Calculated properties

Q: What does SevenNet-0 (machine-learned potential) give for Cr2Ni3AuPd2 [Fmmm]?
A: The formation energy from the elements is 0.0 eV per atom.

Task: estimate the PET-OMAD-S (machine-learned potential) result for Ag4Al [Immm] (at 10 GPa).
Answer: lowest Γ-point phonon frequency excluding acoustic modes (imaginary reported as negative) 67.92 cm⁻¹

Task: estimate the HSE06 hybrid DFT result for AgCuMgSnTe4 [I-4] (+2% uniaxial strain along [001], other dimensions held).
Answer: calculated bandgap 0.8 eV

Q: What does r2SCAN meta-GGA give for KSbTe2 [P4mm] (remark: without LO-TO splitting)?
A: The highest optical phonon frequency at Γ is 208 cm⁻¹.

Q: What does HSE06 hybrid DFT give for Pd7Ni [Fm-3m]?
A: The magnetic moment is 0.5 μB per atom.

Task: estimate the vdW-DF2 result for Ca2HfZrAs4 [P2/m].
Answer: calculated bandgap 0.0 eV

Q: What does PBEsol+DMFT give for Gd2CoIr5Pt4 [Immm]?
A: The largest long-lived d-shell local moment in the paramagnetic state is 0.852 μB, the maximum instantaneous local moment of a d shell is 1.636 μB and the mass enhancement m*/m is 1.348.

Q: What does GFN1-xTB (tight binding) give for Al4P3As [R3m] (remark: without LO-TO splitting)?
A: The highest optical phonon frequency at Γ is 423 cm⁻¹.

Q: What does HSE06 hybrid DFT give for Hf2RuRh [P4/mmm] (remark: doubtful: it includes the strain energy of another functional's geometry)?
A: The formation energy from the elements is -1.0 eV per atom.

Q: What does DFT-LDA give for Zr4PdAu [I422]?
A: The V/N is 20 Å^3/atom.

Q: What does DFT (PBEsol) give for Th2N2ClF [R3m]?
A: The calculated bandgap is 1.9 eV.

Task: estimate the HSE06 hybrid DFT result for Ir3NiSi2 [P-4m2].
Answer: mean density of states in a window of roughly ±0.4 eV centred on EF 0.392 states/eV per atom

Q: What does HSE06 hybrid DFT give for CaHgF4 [P4/mmm]?
A: The cell length a is 3.910 Å, the cell length c is 5.541 Å, the density ρ is 6.208 g cm⁻³ and the mean nearest-neighbour (NN) spacing is 2.384 Å.

Q: What does r2SCAN+SOC give for Ag2ZnPbTe4 [I-42m] (at 3 GPa)?
A: The mean density of states in a window of roughly ±0.2 eV centred on EF is 0.213 states/eV per atom.

Q: What does OFR2 give for CaRh2Zn2B [P4/mmm]?
A: The V/N is 16 Å^3/atom.

Task: estimate the rSCAN result for inverse perovskite Sr3PbO.
Answer: V/N 28 Å^3/atom
When it is measured, the volume is 27.32 Å³/atom (diffraction).

Task: estimate the optB88-vdW+U result for ordered Cd0.75Zn0.25S0.5Te0.5 [P3m1] (at 6 GPa).
Answer: V/N 26 Å^3/atom

Q: What does r2SCAN meta-GGA give for CaMgPt2Al [I-4m2] (remark: without LO-TO splitting)?
A: The highest optical phonon frequency at Γ is 338 cm⁻¹.

Task: estimate the SevenNet-0 (machine-learned potential) result for Nb2Ag [Fmmm] (on the lattice of Nb2Cu) (remark: without LO-TO splitting).
Answer: highest optical phonon frequency at Γ 261 cm⁻¹

Task: estimate the WC result for zinc carbodiimide (ZnCN2) [R-3m].
Answer: V/N 10 Å^3/atom
As measured, ZnCN2 (I-42d) has a volume of 13.16 Å³/atom (293 K, diffraction).

Q: What does DFT (PBEsol) give for ordered Hf0.25Zr0.75N [Pm-3m]?
A: The Poisson's ratio (Voigt–Reuss–Hill average) is 0.250, the speed of sound (longitudinal, polycrystalline) is 7.396 km/s, the shear sound speed (polycrystalline) is 4.269 km/s and the θD^el is 621.7 K.

Task: estimate the DFT (PBEsol) result for Mn4ZnAl [Cmmm] (remark: without LO-TO splitting).
Answer: highest optical phonon frequency at Γ 379 cm⁻¹

Q: What does MACE-MPA-0 (machine-learned potential) give for InGa2Al3Sb6 [P3m1] (at 1 GPa)?
A: The lowest Γ-point phonon frequency excluding acoustic modes (imaginary reported as negative) is 27.73 cm⁻¹.

Q: What does r2SCAN+SOC give for Zr3S5Te [P31m]?
A: The me* is 0.65 m_e.

Q: What does r2SCAN meta-GGA give for calcium monophosphide (CaP) [P-62m]?
A: The cell length a is 7.635 Å, the cell length c is 5.727 Å, the density ρ is 2.448 g cm⁻³ and the mean nearest-neighbour (NN) spacing is 2.597 Å.

Q: What does r2SCAN meta-GGA give for BaIn2S2Se2 [Cccm]?
A: The me* is 0.28 m_e.

Q: What does r2SCAN meta-GGA give for Ba2MgF6 [I4/mmm] (-0.75% biaxial strain in the (001) plane)?
A: The cell length a is 4.003 Å, the cell length c is 16.51 Å, the density ρ is 5.184 g cm⁻³, the mean nearest-neighbour (NN) spacing is 2.239 Å, the minimum first-shell coordination distance d_min of Ba is 2.590 Å and the longest Ba–X distance (X = first-shell neighbor) is 3.190 Å.

Q: What does r2SCAN meta-GGA give for CaCo2Si2 [I4/mmm]?
A: The density ρ is 4.814 g cm⁻³, the mean nearest-neighbour (NN) spacing is 2.406 Å and the mean Co–neighbor distance (4 nearest neighbors) is 2.249 Å.

Task: estimate the DFT (PBEsol) result for CaO3 [Aea2].
Answer: hole conductivity effective mass (directional harmonic mean) 1.928 m_e, modulus of rigidity (Hill average) 26.74 GPa, E_Hill 71.96 GPa, Poisson's ratio (Voigt–Reuss–Hill average) 0.346 and speed of sound (longitudinal, polycrystalline) 6.079 km/s

Q: What does LDA+SOC give for Ga2NSb [Pmc2_1]?
A: The mean density of states in a window of roughly ±0.2 eV centred on EF is 0.186 states/eV per atom.

Q: What does r2SCAN+rVV10 give for MgMnC2O6 [R-3]?
A: The magnetic moment is 0.5 μB per atom.

Q: What does r2SCAN+rVV10 give for VCu3 [Pm-3m]?
A: The formation energy from the elements is 0.2 eV per atom.